First-principles data

potassium thallium tantalum oxide (KTl2TaO4) (Cm, No. 8), -0.5% isotropic strain within the (001) plane; DFT-r2SCAN (remark: without LO-TO splitting); highest zone-center phonon: 849 cm-1
BeMgSi2As4 (I-4, No. 82); DFT-HSE06; theoretical band gap: 1.79 eV
ScInN2 (Cm); DFT-PBEsol; elastic Debye temperature: 381.5 K
Ba-Zn-Al compound Ba2ZnAl (R3m, No. 160); DFT-HSE06; density of states within about 0.2 eV of the Fermi level: 0.979 states/eV per atom; mean Fermi velocity: 2.268 10⁵ m/s
BaAlBO3F2 (P63/m); DFT-r2SCAN (remark: doubtful); lattice thermal conductivity across the c axis at 300 K: 3.012 W/(m K)
MgMo4GeC2 (P-6m2, No. 187); DFT-r2SCAN; density: 7.570 g/cm³; mean distance to the nearest neighbour: 2.291 Å; lattice constant a: 3.100 Å; lattice constant c: 13.30 Å; mean distance from the Mg site to its 12 nearest neighbours: 3.056 Å
TiV2Rh9 (P-3m1); DFT-HSE06; lowest optical phonon at the zone centre (negative if imaginary): 102.3 cm⁻¹
Na2ScBO4 (I-4); DFT-r2SCAN; hole mass (harmonic mean over directions): 4.843 m_e
LaAg4In (Cmmm); DFT-PBEsol (remark: without LO-TO splitting); highest zone-center phonon: 206 cm-1
BeZn2Se3 (P3m1), at 1 GPa; HISS (remark: without LO-TO splitting); highest zone-center phonon: 545 cm-1 [experimental value: BeZn2Se3 (alloy, F-43m) at ambient pressure: highest zone-centre phonon 466 cm⁻¹ (Raman backscattering)]
Zr3Te2Se (R32, No. 155); DFT-PBEsol; formation energy: -1.11 eV/atom
CsCl-type RuSi; DFT (LDA); theoretical band gap: 0.00 eV [experimental value: RuSi (P213): band gap 0.26 eV (electrical transport)]